Crystal & Symmetry & System & lab value & Theory & Remark & Result \\
\hline
InSb (indium(III) antimonide) & - & (110) surface, film 18.2 angstroms in thickness & ionisation energy 4.84 eV (single crystal, (110) face, 1x1 surface) & LDA & - & ionization potential 4.7 eV \\
InGa$_{4}$AlN$_{6}$ & P3m1 & - & - & PBE0@PBE & - & computed widest gap near the Fermi level 2.709 eV; computed gap between filled and empty levels 2.709 eV \\
Sc$_{2}$Ni$_{2}$In(100) surface & P4/mbm & film 7.1 angstroms in thickness & - & r²SCAN & doubtful & density of states within about 0.2 eV of the Fermi level 0.613 states/eV per atom \\
CdBiGaS4 & C2 & - & - & SevenNet-0 (machine-learned potential) & - & volume 27 Å³ per atom \\
BaCd2CTe & P3m1 & (11-20) surface, 6.6 Å film & - & GGA-PBE & - & computed smallest direct gap 0.755 eV \\
vacancy-ordered double perovskite Rb2PdCl6 & Fm-3m & Ba substituting for Rb, 1 in 8 & - & r²SCAN & doubtful & net spin moment of the cell 0.249 μB; largest spin moment on one atom 0.034 μB \\
CdI2-type magnesium iodide & P$\bar{3}$m1 & - & volume 34.18 Å³/atom (150 K, diffraction) & PBE+D3(BJ) & - & volume 33 Å³ per atom \\
In2AsSb & P3m1 & (11-20) surface, 6.8 Å film & - & GGA-PBE & - & electron affinity 4.2 eV \\